Simulation summary

| crystal | symmetry | measured | method | volume [Å³/atom] |
|---|---|---|---|---|
| potassium iodate (KIO<sub>3</sub>) | R3c, rhombohedral | KIO3 (P1): volume 17.78 Å³/atom (diffraction) | r2SCAN meta-GGA | 17.8 |
| wurtzite boron phosphide | - | BP (F-43m): volume 11.77 Å³/atom (diffraction) | r2SCAN+rVV10 | 11.6 |
| Nb<sub>6</sub>InSn | Pm-3, cubic | - | DFT (PBEsol) | 18.2 |
| Be<sub>2</sub>SnP<sub>2</sub>Se | I-4m2, tetragonal | - | r2SCAN meta-GGA | 19.2 |
| YB2C3 | Cmmm | - | r2SCAN meta-GGA | 10.2 |
| Ag<sub>3</sub>Zn<sub>5</sub>Al<sub>3</sub> | R3m, rhombohedral | - | r2SCAN meta-GGA | 15.6 |
| Tl2MgNiGaAl9F36 | P-1 | - | r2SCAN meta-GGA | 12.3 |
| Fe<sub>2</sub>CoNi | P2/m, monoclinic | - | r2SCAN meta-GGA | 11.4 |